compound	space group	theory	result	experiment
3R-WSe2	-	HSE06	calculated Eg^dir 2.01 eV	WSe2 (2H, P63/mmc): smallest direct gap 1.71 eV (77 K, A exciton transition energy, exciton binding not added)
KNaS	Fddd	HSEsol	calculated Eg^dir 3.36 eV; ρ 1.88 g/cm^3	-
Ba2TiMoO6	I4/mmm	r2SCAN+U	calculated Eg^dir 0.43 eV	-
SnSe	P3m1	HSE06	calculated Eg^dir 1.10 eV	SnSe (orthorhombic (GeS-type, Pnma)): smallest direct gap 1.07 eV (single crystal, 20 K, photoreflectance)
rhombohedral BeAlBO4	R3	HSE06	calculated Eg^dir 7.80 eV; ρ 3.08 g/cm^3; decomposition energy (negative if stable) 33 meV/atom	-
orthorhombic Fe3O4	Imma	r2SCAN+U	calculated Eg^dir 0.54 eV	-
monoclinic Ca2GdRuO6	C2/m	r²SCAN	calculated Eg^dir 1.24 eV	-
monoclinic LiAg(OH)2	C2	HSE06	calculated Eg^dir 4.90 eV; ρ 3.76 g/cm^3; decomposition energy (negative if stable) 16 meV/atom	-
hexagonal RbVF3	P6_3/mmc	r2SCAN+rVV10	calculated Eg^dir 2.65 eV	-
hexagonal Ca2Zn3SiP2	P6_3/mmc	HSE06	calculated Eg^dir 0.49 eV	-
tetragonal Ba3Mo2O5I2	I4/mmm	HSE06	calculated Eg^dir 2.34 eV	-
tetragonal BaMn2GeTe	I4mm	HSE06	calculated Eg^dir 0.61 eV	-
tetragonal NaBF4	I4_1/a	r2SCAN0	calculated Eg^dir 12.08 eV; ρ 2.89 g/cm^3	NaBF4 (orthorhombic, Cmcm): density 2.47 g/cm³
tetragonal AlBAs2	I-42d	HSEsol	calculated Eg^dir 1.32 eV; ρ 4.45 g/cm^3; decomposition energy (negative if stable) 141 meV/atom	-
tetragonal Li3SbSe4	I-42m	HSE06	calculated Eg^dir 2.54 eV; ρ 3.75 g/cm^3; decomposition energy (negative if stable) -8 meV/atom	-
orthorhombic RbLuHfO4	Pmc2_1	HSEsol	calculated Eg^dir 5.60 eV; ρ 8.53 g/cm^3	-
hexagonal CaNpF6	P-6m2	r²SCAN	calculated Eg^dir 1.12 eV	-
Hf3Ni3Bi4	I-43d	HSE06	calculated Eg^dir 1.00 eV	-
Lu3O3N	Cmcm	HSE06	calculated Eg^dir 2.92 eV	-
lanarkite (Pb2O(SO4))	-	r²SCAN	calculated Eg^dir 3.71 eV	-
claudetite II (As2O3)	P21/c	HSE06	calculated Eg^dir 4.69 eV	band gap 4.0 eV (monoclinic)
hexagonal KPbAs	P6_3/mmc	HSE06	calculated Eg^dir 0.46 eV	-
cubic LiAlS2	F-43m	HSE06	calculated Eg^dir 1.21 eV	-
rhombohedral RbGeBr3	R3m	HSE06	calculated Eg^dir 1.27 eV	-